Computed values

Task: estimate the HSE12s result for Al1 N3 Ti4 in P6₃/mmc (+1% isotropic strain within the (101̄0) plane).
Answer: strain energy 2.461 meV atom⁻¹ and ⟨σ_∥⟩ (tension positive) 4.861 GPa

Task: estimate the MACE-MPA-0 (machine-learned potential) result for neptunium phosphide in Fm3̄m.
Answer: E_f -0.90 eV atom⁻¹

Task: estimate the MACE-MPA-0 (machine-learned potential) result for Sr2IrAl2 in C2/m (remark: without LO-TO splitting).
Answer: top zone-centre optical mode 307 cm^-1

Q: What does SevenNet-l3i5 (machine-learned potential) give for Mn2 P2 Sc1 in I4/mmm (remark: doubtful: it relaxed to a cell whose proportions differ from the given one's by over 8%)?
A: The Hill-averaged shear modulus G_H is 54.90 GPa, the VRH-averaged elastic modulus E is 147.0 GPa, the elastic constant C11 is 226.9 GPa, the elastic constant C12 is 151.7 GPa, the elastic constant C13 is 102.7 GPa and the elastic constant C33 is 208.9 GPa.

Task: estimate the r²SCAN result for wurtzite ZnTe in P63mc (+3% biaxial strain in the (11-20) plane).
Answer: calculated lowest direct bandgap 1.405 eV
Experiment gives ZnTe (P63mc) a band gap of 2.3 eV (nanostructure, micro-photoluminescence of single nanowires at room temperature).

Task: estimate the PBEsol+DMFT result for Mn2 S6 Ti1 in C2/m.
Answer: max. long-lived d moment (PM state) 2.779 Bohr magnetons and max. d-shell μ_inst 3.078 Bohr magnetons

Q: What does HSE give for Al1 B1 Ba1 F2 O3 in P6₃/m (P = 4 GPa)?
A: The conduction-band effective mass is 0.45 m_0.

Task: estimate the r²SCAN result for Ag2 Ge1 S2 Se2 Zn1 in Fmm2.
Answer: conduction-band effective mass 0.11 m_0

Task: estimate the HSE result for Al4 S1 Se1 Si2 in P1.
Answer: mean atomic volume 22.6 Å^3/atom

Task: estimate the r²SCAN result for Li3 Pd2 Pt1 Sc3 Si3 in Imm2.
Answer: E_f -0.86 eV atom⁻¹

Q: What does r²SCAN give for Hf3 N4 Y1 in P6₃/mmc?
A: The E_f is -1.91 eV atom⁻¹.

Q: What does PET-OMat-S (machine-learned potential) give for C4 Mo1 Nb2 Ta1 in Cm ([100], [010] shear strain component = +5.4%)?
A: The strain energy is 21.66 meV atom⁻¹ and the τ is 11.30 GPa.

Task: estimate the GGA-PBEsol result for Br4 Cr1 Li2 in C2/m (+1.6% isotropic strain within the (010) plane).
Answer: total magnetic moment per atom 0.00 μB/atom

Q: What does HSE give for Al4 In1 P1 Sb4 in I4̄ (P = 0.5 GPa)?
A: The volume strain ε_V is -0.825 %.

Q: What does RPA@r2SCAN give for PdCo3GeSi3 in R3?
A: The E_f is -0.27 eV atom⁻¹.

Task: estimate the HLE17 result for Ga2Al5P7 in R3m (+2% uniaxial strain along [11-20]).
Answer: calculated energy gap 2.36 eV